First-principles data

## AgLiTa2O6 (#146)
MS2 results
volume: 11.5 Å³ per atom

## ordered AlP0.5As0.5 (#156), +1% equibiaxial strain in (0001)
DFT-r2SCAN results
volume: 22.0 Å³ per atom

## Sr2HfTiO6 (#25)
DFT-r2SCAN results
volume: 13.0 Å³ per atom

## MnZnO2 (P3m1), -3% biaxial strain in the (0001) plane
SevenNet-l3i5 (machine-learned potential) results
volume: 12.8 Å³ per atom

## cubic VFeSb
DFT-PBEsol results
volume: 15.8 Å³ per atom

## HfZrTi2O8 (#82)
DFT-PBE results
volume: 10.9 Å³ per atom

## B2 AgI
PBE+D3(BJ) results
volume: 26.8 Å³ per atom
lab value: AgI (P6mm): volume 34.45 Å³/atom (diffraction)

## BaCaZr2O6 (#121)
DFT-r2SCAN results
volume: 14.0 Å³ per atom